Calculated properties

ordered HfSnSe1.5S2.5 (Cm) by TASK → computed E_g^dir 0.206 eV
PbCO3 (R3m) by GW (G₀W₀@PBE) → computed E_g^dir 4.554 eV [lab value: PbCO3 (Pnma): band gap = 4.4 eV]
GeSb2Se2Te2, sheet, +3.6% biaxial strain in its plane by HSE06@PBE (remark: doubtful: the step to a band edge, which was taken from another method's bands, may not hold here) → computed E_g^dir 0.878 eV
Zr3Ge3N8 (Imm2), uniaxial ε_[001] = +2%, ε_⊥ = 0 by PBEsol → computed E_g^dir 0.993 eV
ordered Hf0.5Zr0.5SiO4 (P2) by TPSS → computed E_g^dir 3.592 eV
otavite (CdCO3), biaxially strained by -3.6% in the (10-10) plane by HSE06@PBE → computed E_g^dir 5.366 eV
PbZn3Se2Te2 (R3m), lattice fixed to that of PbCd3Se2Te2 by PBE (remark: doubtful: the gap is so narrow that the bands may be crossed or inverted) → computed E_g^dir 0.240 eV
Ca2SbH (P-6m2), at 6 GPa by optB88-vdW → computed E_g^dir 1.752 eV
Sb4S3SeTe2, sheet, -2.4% uniaxial strain in its plane, at right angles to a shortest lattice vector by PBEsol → computed E_g^dir 0.845 eV
Bi2WO6 (Cmce) by HSE06@PBE → computed E_g^dir 2.176 eV
MoSe2, sheet, on the lattice of MoS2 by PBEsol → computed E_g^dir 1.953 eV
Sr2PbTiO6 (P4/mmm) by mBJ → computed E_g^dir 2.144 eV
ordered Ge0.25Si0.75O2 (P-4), biaxially strained by +0.8% in the (001) plane by HSE06@PBE → computed E_g^dir 7.083 eV
ordered In0.25Ga0.25Al0.5N (Pm), under uniaxial strain of +0.75% in the [100] direction by HSE06@PBE → computed E_g^dir 2.802 eV
GeC2O6 (C2) by HSE06 → computed E_g^dir 6.629 eV
2H-SiC (P63mc), +0.75% shear strain between [1-100] and [0001] by GFN1-xTB (tight binding) → computed E_g^dir 4.217 eV [lab value: unstrained SiC (cubic, F-43m): smallest direct gap = 6.0 eV (300 K)]
In2GaAl4P7 (Imm2), +1% biaxial strain in the (001) plane, other dimensions held by PBE → computed E_g^dir 1.414 eV
Rb5AgTe3 (P-62m), on the lattice of K5AgTe3 by HSE06@PBE → computed E_g^dir 2.015 eV
zinc-blende SiGe (F-43m), +1.6% biaxial strain in the (110) plane, other dimensions held by GFN1-xTB (tight binding) → computed E_g^dir 1.767 eV
chalcopyrite AgAlSe2 by PBE → computed E_g^dir 1.106 eV [lab value: band gap = 2.55 eV]
ZrSSe (P3m1) by PBE → computed E_g^dir 1.208 eV
InAl2N3 (P3m1), under uniaxial strain of -2% in the [1-100] direction by HSE06@PBE → computed E_g^dir 1.528 eV
ordered InGa0.5Al0.5O3 (P-6m2), -2.25% biaxial strain parallel to (0001), zero out-of-plane strain by PBE → computed E_g^dir 2.269 eV
K2MgF2Cl2 (I4/mmm) by PBEsol → computed E_g^dir 5.282 eV